Computed values

ZrAu4 (space group I4/m) was studied in rev-vdW-DF2, where its density of states within about 0.2 eV of the Fermi level equals 0.392 states/eV per atom. A sheet of Nb2S2SeTe was studied in WC, where its density of states within about 0.2 eV of the Fermi level equals 0.817 states/eV per atom. Within DFT-PBEsol, ScO2 (space group P42/mnm) is found to have a density of states within about 0.2 eV of the Fermi level of 1.336 states/eV per atom and an energy relative to the C2/m structure of 446.0 meV/atom. Within DFT (r2SCAN), Cr2TiW2N5 (space group P3m1, no. 156) (+1% isotropic strain within the (0001) plane) is found to have a density of states within about 0.2 eV of the Fermi level of 0.432 states/eV per atom, a spin polarisation near the Fermi level of 71.52 % and a largest spin moment on one atom of 1.800 μB. Within DFT (r2SCAN), PdIn2F5 (space group P4/mmm) (+2% biaxial strain in the (001) plane, other dimensions held) is found to have a density of states within about 0.2 eV of the Fermi level of 0.065 states/eV per atom, an energy relative to the unstrained cell of 0.827 meV/atom and a mean in-plane stress, positive in tension of 0.851 GPa. AgZrPd2 (space group P63/mmc, no. 194) was studied in r2SCAN+SOC, where its density of states within about 0.2 eV of the Fermi level equals 0.466 states/eV per atom. BaVO3 (space group Pm-3m, no. 221) (uniaxial strain ∥ [111]: +1.5%) was studied in DFT (LDA), where its density of states within about 0.2 eV of the Fermi level equals 0.337 states/eV per atom. Within DFT-PBEsol, cuprous oxide (space group Fm-3m, no. 225) is found to have a density of states within about 0.2 eV of the Fermi level of 1.407 states/eV per atom and a mean Fermi velocity of 1.111 10⁵ m/s. TaC (space group P-62m) (-3% biaxial strain in the (10-10) plane, other dimensions held) was studied in LAK, where its density of states within about 0.2 eV of the Fermi level equals 0.508 states/eV per atom. Within TM, SrSnS3 (space group Pm-3m, no. 221) is found to have a density of states within about 0.2 eV of the Fermi level of 0.402 states/eV per atom. Within DFT (r2SCAN), W5Sn (space group Cmmm, no. 65) is found to have a density of states within about 0.2 eV of the Fermi level of 0.722 states/eV per atom. LuZrInAl (space group P4mm, no. 99) was studied in DFT-PBEsol, where its density of states within about 0.2 eV of the Fermi level equals 0.935 states/eV per atom and its mean Fermi velocity equals 3.134 10⁵ m/s. Ta2Mn (space group I4/mmm, no. 139) was studied in DFT (r2SCAN), where its density of states within about 0.2 eV of the Fermi level equals 0.343 states/eV per atom, its mean Fermi velocity equals 6.520 10⁵ m/s, its shear modulus (Hill average) equals 111.5 GPa, its Young's modulus (Hill average) equals 288.9 GPa, its elastic constant C11 equals 432.7 GPa and its elastic constant C12 equals 122.5 GPa. SrCu4Sb4 (space group I4/m, no. 87) (lattice fixed to that of SrAu4Sb4) was studied in GAM, where its density of states within about 0.2 eV of the Fermi level equals 0.418 states/eV per atom. Ni6In (space group R-3, no. 148) was studied in HSEsol, where its density of states within about 0.2 eV of the Fermi level equals 0.326 states/eV per atom, its spin polarisation near the Fermi level equals -22.90 % and its largest spin moment on one atom equals 0.862 μB. Sr2Co3Ag4 (space group Fmmm) was studied in DFT (LDA) (remark: not the ground state), where its density of states within about 0.2 eV of the Fermi level equals 0.798 states/eV per atom, its spin polarisation near the Fermi level equals -61.30 % and its largest spin moment on one atom equals 1.385 μB. Within DFT-PBEsol, ZrNbCN (space group Pmma) (+1% biaxial strain in the (001) plane) is found to have a density of states within about 0.2 eV of the Fermi level of 0.253 states/eV per atom, an energy relative to the unstrained cell of 4.360 meV/atom and a mean in-plane stress, positive in tension of 6.144 GPa. Within DFT (r2SCAN), RhFe3 (space group Pmmn, no. 59) (remark: doubtful: it relaxed to a cell whose proportions differ from the given one's by over 8%) is found to have a density of states within about 0.2 eV of the Fermi level of 0.592 states/eV per atom, a spin polarisation near the Fermi level of -51.75 % and a largest spin moment on one atom of 3.123 μB. Within DFT-PBEsol, Mg5Sn2 (space group C2/m, no. 12) (remark: doubtful) is found to have a density of states within about 0.2 eV of the Fermi level of 0.406 states/eV per atom. Within DFT-PBEsol, 4H-Ag (space group P63/mmc) is found to have a density of states within about 0.2 eV of the Fermi level of 0.271 states/eV per atom and a mean Fermi velocity of 13.69 10⁵ m/s. Within BLYP, SrPdCu4 (space group P-6m2, no. 187) ((0001)-plane biaxial strain: +1.5%, cell clamped out of plane) (remark: doubtful: the k-mesh, or the interpolation on it, may be too coarse) is found to have a density of states within about 0.2 eV of the Fermi level of 0.292 states/eV per atom. Ba2TiTaO6 (space group Fm-3m, no. 225) (at 4.5 GPa) was studied in WC, where its density of states within about 0.2 eV of the Fermi level equals 0.202 states/eV per atom. FeGe2 (space group I4/mcm) (-1.5% uniaxial strain along [001]) was studied in DFT (r2SCAN), where its density of states within about 0.2 eV of the Fermi level equals 0.398 states/eV per atom, its spin polarisation near the Fermi level equals -6.02 %, its largest spin moment on one atom equals 1.937 μB, its energy relative to the unstrained cell equals 2.726 meV/atom and its uniaxial stress, positive in tension equals -3.933 GPa. Experimentally, unstrained FeGe2 (tetragonal Al2Cu type, I4/mcm) has an ordered moment of 1.2 μB (for Fe). Ir6NiRu (space group Cmmm, no. 65) (-1.2% isotropic strain within the (001) plane) was studied in DFT (r2SCAN) (remark: doubtful: the average over energy may be far from the value at the Fermi level itself, and can even change the other way), where its density of states within about 0.2 eV of the Fermi level equals 1.080 states/eV per atom.